According to LDA, W2Mo2Al3Pt in Cmm2 (on the lattice of W2Mo2Ir3Pt) has an average DOS within approximately ±0.2 eV of the Fermi level of 0.593 states/eV per atom.
At the MS0 level, SrMgInAl2 in Imm2 shows an average DOS within approximately ±0.2 eV of the Fermi level of 0.244 states/eV per atom.
According to PBEsol, IrNiCuAl3 in P4mm has an average DOS within approximately ±0.2 eV of the Fermi level of 0.238 states/eV per atom, a Voigt–Reuss–Hill shear modulus of 91.76 GPa, a Hill-averaged Young's modulus of 235.1 GPa, a c11 of 266.9 GPa, a c12 of 140.1 GPa and a c13 of 139.5 GPa.
According to LAK, MoNb2CN2 in I4/mmm has an average DOS within approximately ±0.2 eV of the Fermi level of 0.539 states/eV per atom.
According to HSE06, Y2NiAuC in P4/mmm has an average DOS within approximately ±0.2 eV of the Fermi level of 0.525 states/eV per atom, a Voigt–Reuss–Hill shear modulus of 47.89 GPa, a Hill-averaged Young's modulus of 126.1 GPa, a c11 of 198.8 GPa, a c12 of 46.89 GPa and a c13 of 78.38 GPa.
According to optB86b-vdW, PtPb2 in Fm-3m has an average DOS within approximately ±0.2 eV of the Fermi level of 0.514 states/eV per atom and an average Fermi velocity of 8.666 10⁵ m/s.
According to r²SCAN+D3(BJ)-ATM, Sc2C in P-3m1 (+1% biaxial strain in the (0001) plane) has an average DOS within approximately ±0.2 eV of the Fermi level of 0.793 states/eV per atom, an average Fermi velocity of 2.168 10⁵ m/s, a strain energy per atom of 2.798 meV per atom and a half-trace of the in-plane stress tensor (compression negative) of 2.497 GPa.
At the r2SCAN level, Zr2VC3 in P-3m1 (on the lattice of Ta2VC3) shows an average DOS within approximately ±0.2 eV of the Fermi level of 0.354 states/eV per atom, a Drude ħω_p (rms average over x, y and z) of 4.109 eV, a Drude plasma frequency for light polarized in the basal plane of 3.798 eV, an ω_p ∥ c of 4.668 eV, a ρ_0λ averaged over transport directions of 12.98 10⁻¹⁶ Ω m² and a resistivity–mean free path product in the basal plane of 15.27 10⁻¹⁶ Ω m².
At the LDA level, C54-titanium disilicide (+2% biaxial strain in the (010) plane, other dimensions held) shows an average DOS within approximately ±0.2 eV of the Fermi level of 0.381 states/eV per atom, a strain energy per atom of 15.23 meV per atom and a half-trace of the in-plane stress tensor (compression negative) of 8.664 GPa.
According to r²SCAN+SOC, TiRhAs in P-62m has an average DOS within approximately ±0.2 eV of the Fermi level of 0.540 states/eV per atom.
According to r²SCAN-L, HfTa2WC4 in Pmm2 has an average DOS within approximately ±0.2 eV of the Fermi level of 0.312 states/eV per atom.
According to r2SCAN, PtAu3 in C2/m (+1.2% biaxial strain in the (001) plane) has an average DOS within approximately ±0.2 eV of the Fermi level of 0.350 states/eV per atom, an average Fermi velocity of 8.472 10⁵ m/s, a strain energy per atom of 1.377 meV per atom and a half-trace of the in-plane stress tensor (compression negative) of 1.183 GPa.
According to r2SCAN, CuInGe2O6 in R3 has an average DOS within approximately ±0.2 eV of the Fermi level of 0.638 states/eV per atom.
According to HSE06, SrAgBi in P-6m2 has an average DOS within approximately ±0.2 eV of the Fermi level of 0.100 states/eV per atom.
At the LDA level, L10 iron platinum (at 3 GPa) shows an average DOS within approximately ±0.2 eV of the Fermi level of 0.792 states/eV per atom, an average Fermi velocity of 4.366 10⁵ m/s, a spin polarization ratio near the Fermi energy of -8.62 % and a largest local magnetic moment (spin contribution) of 2.678 μB. Experimentally, FePt (P4/mmm) has an ordered moment of 2.8 μB (for Fe, by neutron diffraction, on a bulk sample).
At the HSE06 level, Ni2Cu2Al in I4/mmm (+2% biaxial strain in the (001) plane, other dimensions held) (remark: doubtful: it relaxed to a cell whose proportions differ from the given one's by over 8%) shows an average DOS within approximately ±0.2 eV of the Fermi level of 0.242 states/eV per atom, a strain energy per atom of 8.831 meV per atom and a half-trace of the in-plane stress tensor (compression negative) of 5.780 GPa.
At the PBEsol level, Fe2MnPd in Cmmm (remark: not the ground state) shows an average DOS within approximately ±0.2 eV of the Fermi level of 1.502 states/eV per atom, an average Fermi velocity of 2.017 10⁵ m/s, a spin polarization ratio near the Fermi energy of -2.59 % and a largest local magnetic moment (spin contribution) of 2.596 μB.
According to LDA, InGeAlTe3 in P3m1 has an average DOS within approximately ±0.2 eV of the Fermi level of 0.237 states/eV per atom.
According to GAM, YAl in Pm-3m has an average DOS within approximately ±0.2 eV of the Fermi level of 0.328 states/eV per atom and an average Fermi velocity of 5.892 10⁵ m/s.
At the HSE06 level, NbCr2C2N in Amm2 shows an average DOS within approximately ±0.2 eV of the Fermi level of 0.157 states/eV per atom.
At the MN12-SX level, YZn2Ge in P4/mmm (+2.4% biaxial strain in the (001) plane, other dimensions held) shows an average DOS within approximately ±0.2 eV of the Fermi level of 0.275 states/eV per atom and an average Fermi velocity of 10.28 10⁵ m/s.
At the PBEsol level, CuZr2 in C2/m (at 5 GPa) shows an average DOS within approximately ±0.2 eV of the Fermi level of 0.963 states/eV per atom.
At the PBEsol level, CuGe2Sb3 in Imm2 shows an average DOS within approximately ±0.2 eV of the Fermi level of 0.165 states/eV per atom, a Voigt–Reuss–Hill shear modulus of 24.88 GPa, a Hill-averaged Young's modulus of 65.12 GPa, a VRH Poisson's ratio of 0.309, a longitudinal sound velocity v_l (polycrystalline) of 3.936 km s⁻¹ and a speed of sound (shear waves, polycrystal) of 2.071 km s⁻¹.
According to r2SCAN, NiCuGaAl in F-43m has an average DOS within approximately ±0.2 eV of the Fermi level of 0.220 states/eV per atom, an average Fermi velocity of 10.89 10⁵ m/s, a Drude ħω_p (rms average over x, y and z) of 7.480 eV and a ρ_0λ averaged over transport directions of 9.568 10⁻¹⁶ Ω m².